Simulation summary

NbTaP₂ in Pmm2, No. 25 was studied in DFT (PBEsol), where its volume equals 16 Å³ per atom.
Within DFT (PBE), NbAs in I4₁md, No. 109 is found to have a volume of 18 Å³ per atom. Experimentally, NbAs (I41md) has a volume of 17.39 Å³/atom (diffraction).
Within MACE-MPA-0 (machine-learned potential), NiPdTi₂Si₂ in Pmc2₁, No. 26 is found to have a volume of 14 Å³ per atom.
Within SevenNet-0 (machine-learned potential), cubic perovskite SnCsF₃ is found to have a volume of 22 Å³ per atom. In the lab, SnCsF3 (P21/c) shows a volume of 22.72 Å³/atom (296 K, diffraction).
Within DFT (PBEsol), TiAg₂K₂Te₄ in P4₂/mcm, No. 132 is found to have a volume of 32 Å³ per atom.
Within MACE-MPA-0 (machine-learned potential), Mg₂SiO₄ in Pbam, No. 55 is found to have a volume of 9 Å³ per atom. Measurements on Mg2SiO4 (Pnma) find a volume of 10.34 Å³/atom (296 K, diffraction).
Within PET-OMAD-S+D3(BJ) (machine-learned potential), AlBN₂ in Pmc2₁, No. 26 is found to have a volume of 8 Å³ per atom.
Mo₂WNb₂ in C2/m, No. 12 was studied in DFT (PBEsol), where its volume equals 16 Å³ per atom.